First-principles data

DFT (PBEsol) run on HfMgPd₂ (Fm-3m) (remark: without LO-TO splitting) finished: highest zone-center phonon frequency = 267 cm⁻¹
DFT (PBEsol) run on CrMo₂W (F-43m), under biaxial strain of -2.25% in the (001) plane (remark: without LO-TO splitting) finished: highest zone-center phonon frequency = 282 cm⁻¹
hybrid DFT (HSE06) run on CSiSn₆ (P3m1) (remark: without LO-TO splitting) finished: highest zone-center phonon frequency = 552 cm⁻¹
MACE-MPA-0 (machine-learned potential) run on Mg₂Nb₂Ti (I4/mmm) (remark: without LO-TO splitting) finished: highest zone-center phonon frequency = 214 cm⁻¹
hybrid DFT (HSE06) run on CHf₂InZr (P4/mmm), constrained to the Hf₂TiInC lattice (remark: without LO-TO splitting) finished: highest zone-center phonon frequency = 812 cm⁻¹
DFT (PBEsol) run on GeMg₄O₈Si (F-43m) (remark: without LO-TO splitting) finished: highest zone-center phonon frequency = 779 cm⁻¹
r²SCAN+D3(BJ) run on GaSeH (P1) (remark: doubtful: the differences between the cells may be largely numerical noise or rounding; without LO-TO splitting) finished: highest zone-center phonon frequency = 4361 cm⁻¹
DFT (PBEsol) run on AsBe₂Li₂P (P4mm) (remark: without LO-TO splitting) finished: highest zone-center phonon frequency = 595 cm⁻¹
DFT (r2SCAN) run on AsGa₃Sb₂ (Imm2) (remark: without LO-TO splitting) finished: highest zone-center phonon frequency = 254 cm⁻¹
SevenNet-l3i5 (machine-learned potential) run on zincblende beryllium selenide (F-43m), under biaxial strain of +2.4% in the (111) plane, other dimensions fixed (remark: without LO-TO splitting) finished: highest zone-center phonon frequency = 450 cm⁻¹ [observed: BeSe (F-43m): highest zone-centre phonon 501 cm⁻¹ (film, Raman scattering)]
SevenNet-l3i5 (machine-learned potential) run on S₂SeZn₃ (Cmc2₁) (remark: without LO-TO splitting) finished: highest zone-center phonon frequency = 296 cm⁻¹
DFT (r2SCAN) run on CsLaS₂ (R-3m), constrained to the CsErS₂ lattice (remark: without LO-TO splitting) finished: highest zone-center phonon frequency = 285 cm⁻¹
DFT (PBEsol) run on AcAgOSe (P4/nmm), under biaxial strain of +1% in the (110) plane (remark: without LO-TO splitting) finished: highest zone-center phonon frequency = 415 cm⁻¹
SevenNet-0 (machine-learned potential) run on corundum-type vanadium trioxide (R-3c), +2.4% uniaxial deformation along [0001] (remark: without LO-TO splitting) finished: highest zone-center phonon frequency = 604 cm⁻¹
DFT (PBEsol) run on AlO₆Sr₂Zr (Fm-3m) (remark: without LO-TO splitting) finished: highest zone-center phonon frequency = 789 cm⁻¹
PET-MAD-S 1.6 (machine-learned potential) run on I₅In₂Tl₃ (C2/m) (remark: without LO-TO splitting) finished: highest zone-center phonon frequency = 74 cm⁻¹
DFT (r2SCAN) run on Ga3AlAs4 (Cm) (remark: without LO-TO splitting) finished: highest zone-center phonon frequency = 355 cm⁻¹
GFN1-xTB (tight binding) run on cubic indium mononitride, under biaxial strain of -0.8% in the (001) plane (remark: without LO-TO splitting) finished: highest zone-center phonon frequency = 428 cm⁻¹ [observed: InN (F-43m): highest zone-centre phonon 457 cm⁻¹ (film, Raman scattering)]
DFT (r2SCAN) run on BLi₂S₄Sc (I-4) (remark: without LO-TO splitting) finished: highest zone-center phonon frequency = 583 cm⁻¹
hybrid DFT (HSE06) run on RhZr₂ (I4/mcm) (remark: without LO-TO splitting) finished: highest zone-center phonon frequency = 209 cm⁻¹
MACE-MPA-0 (machine-learned potential) run on Ti4Fe (I4/m), +1.6% biaxial strain in the (001) plane (remark: without LO-TO splitting) finished: highest zone-center phonon frequency = 221 cm⁻¹
HSE06+D3(BJ) run on GaIn₃SSe₃ (R3m), 3 GPa (remark: without LO-TO splitting) finished: highest zone-center phonon frequency = 302 cm⁻¹
DFT (r2SCAN) run on F₄Tl₂V (I4/mmm), under biaxial strain of +2.4% in the (001) plane, other dimensions fixed (remark: without LO-TO splitting) finished: highest zone-center phonon frequency = 390 cm⁻¹
PET-OMat-S (machine-learned potential) run on FeMn₂Sn (F-43m) (remark: without LO-TO splitting) finished: highest zone-center phonon frequency = 251 cm⁻¹
hybrid DFT (HSE06) run on AlBP₂ (P3m1), constrained to the GaBP₂ lattice (remark: without LO-TO splitting) finished: highest zone-center phonon frequency = 762 cm⁻¹
DFT (PBEsol) run on AlAsO4 (Cmcm) (remark: without LO-TO splitting) finished: highest zone-center phonon frequency = 916 cm⁻¹
EAM (force field) run on CoCuPt (P4/nmm) (remark: without LO-TO splitting) finished: highest zone-center phonon frequency = 281 cm⁻¹
DFT (PBEsol) run on Br₆Ge₂KTl (R3) (remark: without LO-TO splitting) finished: highest zone-center phonon frequency = 182 cm⁻¹
DFT (PBEsol) run on Ga₂PtRuTi₂ (P-6m2) (remark: without LO-TO splitting) finished: highest zone-center phonon frequency = 312 cm⁻¹
DFT (PBEsol) run on CGe₄Si₅ (R3m), ε = -3% along [0001], all other strain components zero (remark: without LO-TO splitting) finished: highest zone-center phonon frequency = 761 cm⁻¹
DFT (r2SCAN) run on InGa2AlP4 (P-42m) (remark: without LO-TO splitting) finished: highest zone-center phonon frequency = 422 cm⁻¹
r²SCAN+D3(BJ) run on Br₅CsMgRb₂ (Immm) (remark: without LO-TO splitting) finished: highest zone-center phonon frequency = 245 cm⁻¹